Calculated properties

At the GGA-PBEsol level, Cu2CdGeSe3Te (Cm) shows an energy of formation of -0.26 eV per atom.

According to r²SCAN, WRu2 (P63/mmc) has a volume of 14.3 Å³ per atom.

According to TASK, B3N2As (R32) has a mean electron mass of 0.82 electron masses.

According to GGA-PBEsol, Na4Mg2Zn2Sb3As (Fmm2) has a mean electron mass of 0.07 electron masses.

At the HISS level, LaAg2HgSi (I4mm) shows a computed band gap of 0.00 eV.

At the r²SCAN level, AgCu (P4/mmm) shows a density of states within about 0.2 eV of the Fermi level of 0.280 states/eV per atom and a mean Fermi velocity of 10.39 10⁵ m/s.

According to GGA-PBEsol, HfNb3Ru2 (P4/mmm) has a lattice constant a of 3.147 Å, a lattice constant c of 10.14 Å, a density of 10.90 g/cm³, a mean distance to the nearest neighbour of 2.761 Å, a mean distance from Hf to its 8 nearest neighbours of 2.937 Å and a mean distance from Nb to its 8 nearest neighbours of 2.797 Å.

According to BEEF-vdW, Pb2BiNbO6 (P4/mmm) has a volume of 15.8 Å³ per atom.

At the HSE level, YCuNiGe2 (I-4m2) shows a density of states within about 0.2 eV of the Fermi level of 0.287 states/eV per atom.

At the DD-r²SCANH level, MgCd3S4 (P-43m) shows a computed band gap of 3.33 eV.

Measurements on Zr2Co (I4/mcm) find a formation enthalpy of -79.3 kJ/mol (by direct synthesis calorimetry). At the GGA-PBEsol level, Zr2Co (I4/mmm) shows an energy of formation of -0.19 eV per atom.

At the r²SCAN+D3(BJ) level, KSr2O6I (R-3) shows a computed band gap of 3.60 eV.